Calculated properties

| Compound | Symmetry | System | Functional | Remark | Result | observed |
|---|---|---|---|---|---|---|
| C40 CrSi2 | - | -1% biaxial strain in the (0001) plane | MGGAC | - | theoretical band gap 0.68 eV | unstrained CrSi2 (P6222): band gap 0.35 eV |
| Cd4Se2STe | Pm | - | HSE06 | - | cell volume per atom 29.6 Å³ per atom | - |
| ScMnFeCo3 | R3m | - | r2SCAN+rVV10 | - | cell volume per atom 13.0 Å³ per atom | - |
| BiGaF6 | R-3 | -1% biaxial strain in the (11-20) plane | HSE06 | without LO-TO splitting | maximum zone-center phonon frequency (no LO-TO splitting) 603 cm⁻¹ | - |
| IrRhAgGa | F-43m | on the lattice of IrRhZnGa | HSE06 | - | theoretical band gap 0.00 eV | - |
| Cd3Hg3Se2Te4 | Cm | +1.2% uniaxial strain along [010] | CAM-B3LYP | - | theoretical band gap 2.96 eV | - |
| KZnSb | F-43m | - | r2SCAN+D3(BJ) | - | enthalpy of formation -0.24 eV/atom | - |
| LiSeAsS | Pm | - | HSE06 | - | cell volume per atom 20.7 Å³ per atom | - |
| NbSnS2Se2 | P-3m1 | - | rVV10 | - | lowest Γ-point phonon frequency excluding acoustic modes (imaginary reported as negative) 30.31 cm⁻¹ | - |
| Hf2CuNi3Al2 | P-4m2 | - | PBEsol | - | cell volume per atom 13.8 Å³ per atom | - |
| Sr2CrNbO6 | C2/m | at 2 GPa | PBEsol | not the ground state | total magnetic moment per atom 0.30 μB per atom | - |
| InGa2AlSb2As2 | Cm | - | HSE06 | - | lattice parameter along the a axis 14.04 Å; lattice constant b 4.262 Å; c-axis length 7.391 Å; ρ_calc 5.138 g/cm3; mean NN distance 2.536 Å; lattice parameter β (conventional cell) 99.76 degrees | - |